r²SCAN predicts that Zn5Pr6 [I4/mmm] has an E_f of -0.29 eV/atom.

rev-vdW-DF2 predicts that TaHSe [P-3m1] has an E_f of -0.53 eV/atom.

GGA-PBEsol gives Sn3Pd5Sr [Pnma] an E_f of -0.66 eV/atom.

r²SCAN gives MgSc2Ge2 [P4/mbm] an E_f of -0.77 eV/atom.

r²SCAN+rVV10 gives Hg2Mg3Se5 [C2] an E_f of -0.95 eV/atom.

r²SCAN gives Zn5Pd2 [C2/c] an E_f of -0.38 eV/atom.

r²SCAN+rVV10 gives SnRu2Sc [Fm-3m] an E_f of -0.56 eV/atom.

r²SCAN+U gives Hg15Cu32CaO64 [I-4] an E_f of -0.60 eV/atom.

r²SCAN+rVV10 gives Ag2HgSiTe4 [I-42m] an E_f of -0.10 eV/atom.

r²SCAN+D4 gives scandium monobromide (ScBr) [R-3m] an E_f of -1.33 eV/atom.

r²SCAN gives Mg5Zr3 [P4/mmm] an E_f of 0.00 eV/atom.

r²SCAN predicts that SrHf3N4 [R-3m] has an E_f of -1.76 eV/atom.

r²SCAN predicts that Tl2Li5 [R-3m] has an E_f of -0.27 eV/atom.

r²SCAN+rVV10 predicts that cubic sodium tetraselenophosphate has an E_f of -0.90 eV/atom.

r²SCAN+rVV10 gives KSbTe2 [R-3m] an E_f of -0.61 eV/atom.

r²SCAN gives elemental gallium-I an E_f of 0.00 eV/atom.

r²SCAN gives Tc2NbTi [Fm-3m] an E_f of -0.52 eV/atom.

r²SCAN+rVV10 predicts that Al3Hf5 [P6_3/mcm] has an E_f of -0.34 eV/atom.

r²SCAN predicts that Ru3P2 [P-4m2] has an E_f of -0.32 eV/atom.

r²SCAN gives B20 rhodium monogermanide an E_f of -0.49 eV/atom. In the lab, RhGe (Pnma) shows a formation enthalpy of -113.8 kJ/mol, or -0.5897 eV/atom (direct synthesis calorimetry).

r²SCAN+rVV10 gives SnK2P2 [Ibam] an E_f of -0.47 eV/atom.

r²SCAN predicts that PtNaGe [Pnma] has an E_f of -0.52 eV/atom.

r²SCAN gives Yb [Fm-3m] an E_f of 0.00 eV/atom.

r²SCAN gives Sn2Ni9Nb [P4/mmm] an E_f of -0.18 eV/atom.